First-principles data

With PW91, we obtain for BiFeO3 [No. 161] (remark: not the ground state; doubtful: it includes the strain energy of another functional's geometry) a formation energy of -1.14 eV per atom.
With PW91, we obtain for ordered TiPtGe0.5Si0.5 [No. 160] ((11-20) plane strained biaxially by +2%) a hole mass (harmonic mean over directions) of 0.674 m_e.
Calculations on Ta2NbV3N6 [No. 174] with MACE-MPA-0 (machine-learned potential) yield a volume of 10.5 Å³ per atom.
Calculations on Al3AsS3 [R3m] with PBE (remark: doubtful: it includes the strain energy of another functional's geometry) yield a formation energy of -0.07 eV per atom.
Calculations on LaNdO3 [No. 156] with PBEsol yield a volume of 15.3 Å³ per atom.
With AM05, we obtain for gallite (CuGaS2) a computed smallest direct gap of 0.897 eV. Experiment gives it a band gap of 2.43 eV (chalcopyrite, 300 K).
With LDA, we obtain for BaTiV2O8 [No. 119] (remark: doubtful) a hole mass (harmonic mean over directions) of 1.470 m_e.
Calculations on GeSi3O8 [C2] (-0.5% uniaxial strain along [010]) with PBEsol yield an energy relative to the unstrained cell of 0.141 meV/atom and a uniaxial stress, positive in tension of -0.226 GPa.
With SevenNet-0 (machine-learned potential), we obtain for Hf4CN2 [No. 139] a formation energy of -1.36 eV per atom.
Calculations on In2CrO6 [No. 162] with PBEsol (remark: without LO-TO splitting) yield a highest zone-center phonon frequency of 736 cm⁻¹.
With optB88-vdW, we obtain for Ba3HfSn2O9 [No. 123] a volume of 14.8 Å³ per atom.
With PBE+U, we obtain for Mn2V2Ta2O9 [No. 165] a largest spin moment on one atom of 4.590 μB.
With rVV10, we obtain for MoSe3 [No. 11] a lowest optical phonon at the zone centre (negative if imaginary) of 45.93 cm⁻¹.
With PBEsol, we obtain for Hf3Ta2Se8Te2 [No. 156] (at 0.5 GPa) a density of states within about 0.4 eV of the Fermi level of 0.377 states/eV per atom.
With PET-OMat-S (machine-learned potential), we obtain for Cr3CuZn4 [No. 229] a bulk modulus of 93 GPa.
Calculations on Sn5ZnO6 [No. 6] with LDA (remark: doubtful: it includes the strain energy of another functional's geometry) yield a formation energy of -1.48 eV per atom.
With r²SCAN0, we obtain for Mg3ZnS4 [Pm-3m] (-2.25% biaxial strain in the (001) plane, other dimensions held) (remark: doubtful: the step to a band edge, which was taken from another method's bands, may not hold here) a computed band gap of 2.22 eV.
With PBEsol, we obtain for alpha-Ta an elastic constant C44 of 77.15 GPa. Experimentally, Ta (Im-3m) has a C44 of 82 GPa (single crystal, 300 K).
Calculations on rock-salt AgF [Fm-3m] with PBE yield a volume of 15.8 Å³ per atom. Measurements on it find a volume of 14.89 Å³/atom (diffraction).
With PBE, we obtain for ordered In2S2.5Se0.5 [No. 5] ((010) plane strained biaxially by +2.4%) a longest distance from Se to its first shell of neighbours of 2.777 Å and a strain normal to the (010) plane of -2.345 %.
With PET-OMat-S (machine-learned potential), we obtain for VSiCSn [No. 25] (remark: not the ground state) a lowest optical phonon at the zone centre (negative if imaginary) of 86.02 cm⁻¹.
With PBEsol, we obtain for BaAl2TiO6 [No. 155] a hole mass (harmonic mean over directions) of 0.948 m_e.
Calculations on perovskite GdScO3 (+1.6% strain applied along the [010] axis) with PET-OMat-S (machine-learned potential) yield a volume of 12.9 Å³ per atom. In experiments on unstrained GdScO3 (Pnma), the volume is 12.47 Å³/atom (diffraction).
Calculations on a two-dimensional crystal of BiSb3Te6 (in-plane strain: +3%, biaxial) with RPBE+D3 yield a computed band gap of 0.54 eV.
With PBE, we obtain for TaVSe5 [No. 107] a lattice constant a of 6.665 Å, a lattice constant c of 11.91 Å, a density of 3.933 g/cm³, a mean distance to the nearest neighbour of 2.375 Å, a shortest distance from V to its first shell of neighbours of 2.345 Å and a longest distance from V to its first shell of neighbours of 2.391 Å.
With PBE, we obtain for Hg3S2Se [P3m1] (at 2 GPa) a lowest optical phonon at the zone centre (negative if imaginary) of 17.59 cm⁻¹.
Calculations on Pb2RuNbO6 [No. 123] with SevenNet-l3i5 (machine-learned potential) yield a volume of 13.4 Å³ per atom.
Calculations on MoMn2P12 [No. 15] with PBE yield a lattice constant a of 15.99 Å, a lattice constant b of 5.734 Å, a lattice constant c of 10.58 Å and a β of the conventional cell of 115.9 °.
Calculations on Fe3PtPdNi [No. 38] (+1.6% strain applied along the [100] axis) with PBE yield a longest distance from Fe to its first shell of neighbours of 2.832 Å and a mean transverse strain of -0.422 %.
With r2SCAN, we obtain for Mn2FeNi [No. 10] ((001) plane strained biaxially by +0.8%) a density of states within about 0.2 eV of the Fermi level of 0.787 states/eV per atom, a mean Fermi velocity of 3.231 10⁵ m/s, a spin polarisation near the Fermi level of -58.54 % and a largest spin moment on one atom of 3.682 μB.
With PET-OMat-S+D3(BJ) (machine-learned potential), we obtain for Hf2TiS6 [No. 164] ((0001) plane strained biaxially by +1.6%) an energy relative to the unstrained cell of 5.547 meV/atom and a mean in-plane stress, positive in tension of 2.628 GPa.
Calculations on Rb3As5O9 [P31m] with PBE (remark: doubtful) yield a hole mass (harmonic mean over directions) of 2.060 m_e.